First-principles data

Experimentally, ZrC (Fm-3m) has a C44 of 159.3 GPa (single crystal, 298 K, carbon-deficient, ZrC0.89 to ZrC0.94), a Poisson's ratio of 0.2, a longitudinal speed of sound of 8.24 km/s (298 K) and a Debye temperature of 587 K (diffraction).
Task: estimate the PBEsol result for rock-salt zirconium carbide.
Answer: elastic constant C44 155.6 GPa, Poisson's ratio (Hill average) 0.209, longitudinal speed of sound in a polycrystal 8.312 km/s, transverse speed of sound in a polycrystal 5.043 km/s and elastic Debye temperature 710.3 K